* Al3GaO6 (Cm): LDA calculated smallest direct gap 3.747 eV; vs observed: Al3GaO6 (alloy, R-3c): band gap = 7.88 eV (film, XPS energy-loss onset)
* Hf2ZrSnO8 (P1): HSE06@PBE calculated smallest direct gap 5.265 eV
* ordered Ge0.75Si0.25O2 (C2/m): HSE06@PBE calculated smallest direct gap 4.289 eV
* AsS3Tl3 (R3m), pressure: 1.5 GPa: GW (G0W0@PBEsol) calculated smallest direct gap 0.959 eV
* HfZrO4 (P-4m2): PBE0@PBE calculated smallest direct gap 7.095 eV
* BN, sheet, +1.5% biaxial strain in its plane: HSEsol calculated smallest direct gap 5.937 eV
* BaHfO6SnZr (R3m): HSE06@PBE calculated smallest direct gap 4.687 eV
* delafossite CuO2Rh (R-3m), biaxial ε∥ = +1.2%, (0001) plane: SCAN calculated smallest direct gap 1.685 eV
* BaClI (F-43m), at the lattice parameters of SrClI: GW (G0W0@PBE) calculated smallest direct gap 6.379 eV
* S2W, two-dimensional (2D) nanosheet: HSE calculated smallest direct gap 2.300 eV
* O2Sn (C2/m): HSE calculated smallest direct gap 2.466 eV; vs observed: O2Sn (rutile, P42/mnm): band gap = 3.8 eV (powder, UV-vis-NIR diffuse reflectance)
* ordered NaTa0.5Nb0.5O3 (R3): r²SCAN calculated smallest direct gap 3.121 eV
* ScBiAl2O6 (R3): B3LYP calculated smallest direct gap 4.719 eV
* CaH2LuN (P-6m2): TASK calculated smallest direct gap 0.986 eV
* MgO3Zn2 (Cmc21), sheared by +3% between the [010] and [100] axes: HSE06@PBE calculated smallest direct gap 3.558 eV; vs observed: MgO3Zn2 (alloy, P63mc): band gap = 3.99 eV (film, optical transmission)
* PtSiTi (F-43m), biaxial ε∥ = -2.4%, (001) plane: PBE0 calculated smallest direct gap 3.122 eV
* ordered In0.5Al0.5N (P3m1), biaxial ε∥ = +1%, (0001) plane: GW (G0W0@PBE) calculated smallest direct gap 1.815 eV; vs observed: In0.5Al0.5N (alloy, wurtzite, P63mc): optical gap = 2.56 eV (film, sputtered on sapphire, degenerate n-type 10^20-10^21 cm-3, Burstein-Moss shifted)
* ordered InGa0.5Al0.5O3 (Cm), biaxial ε∥ = -1%, (001) plane: PBE0@PBE calculated smallest direct gap 3.896 eV
* SnGeSi2O8 (Pmmm): HSE06@PBE calculated smallest direct gap 4.361 eV
* AsF6Tl (R-3): HSE06@PBE calculated smallest direct gap 6.378 eV
* KO3Cl (Pnma), +2.25% shear strain between [001] and [100]: LDA calculated smallest direct gap 5.278 eV; vs observed: unstrained KO3Cl (P21/m): band gap = 8.0 eV (reflection and photoemission yield spectra)
* ZrWO5 (Pm): BLYP calculated smallest direct gap 1.094 eV
* α-O7P2Sn2: PBE0@PBE calculated smallest direct gap 5.074 eV
* Ga2O3 (R3m), on the lattice of Al2O3: HSEsol calculated smallest direct gap 4.890 eV; vs observed: unstrained Ga2O3 (β, C2/m): smallest direct gap = 4.9 eV (ARPES)
* In2GaP3 (P3m1): GGA-PBEsol calculated smallest direct gap 0.355 eV
* Ga6N8SiZn (Pm), pressure: 12 GPa: GGA-PBEsol calculated smallest direct gap 1.974 eV
* GeN2Zn (P21/c): PBE0 calculated smallest direct gap 3.456 eV; vs observed: GeN2Zn (Pna21): band gap = 3.2 eV
* rock-salt LiBr (Fm-3m): GW (G0W0@PBE) calculated smallest direct gap 7.131 eV; vs observed: band gap = 7.6 eV (NaCl structure)
* HfO3Pb (Amm2), at the lattice parameters of PbTiO3: TPSS calculated smallest direct gap 2.629 eV; vs observed: unstrained HfO3Pb (perovskite, Pbam): band gap = 3.4 eV (optical measurement)
* ordered In0.5Ga0.5P0.75As0.25 (R3m): GGA-PBEsol calculated smallest direct gap 0.200 eV
* Se2Sn, two-dimensional (2D) nanosheet: GGA-PBEsol calculated smallest direct gap 1.050 eV
* Li3N (P6/mmm), biaxial ε∥ = -1%, (0001) plane: HSE calculated smallest direct gap 2.212 eV